Calculated properties

[PET-OMAD-S+D3(BJ) (machine-learned potential)] α-HgS, +2% biaxial strain in the (0001) plane (remark: without LO-TO splitting): maximum zone-center phonon frequency (no LO-TO splitting) = 327 cm⁻¹; vs measured: unstrained HgS (cinnabar, P3121): highest zone-centre phonon 347.6 cm⁻¹ (powder, Raman spectroscopy)
[HSE06] monoclinic ordered Sn0.1Si0.3Ge0.6 [Cm], at 4 GPa (remark: without LO-TO splitting): maximum zone-center phonon frequency (no LO-TO splitting) = 429 cm⁻¹
[PET-OMAD-S (machine-learned potential)] orthorhombic Al2Ga2InP5 [Imm2] (remark: without LO-TO splitting): maximum zone-center phonon frequency (no LO-TO splitting) = 438 cm⁻¹
[r²SCAN] LaO2 [P-1] (remark: without LO-TO splitting): maximum zone-center phonon frequency (no LO-TO splitting) = 1002 cm⁻¹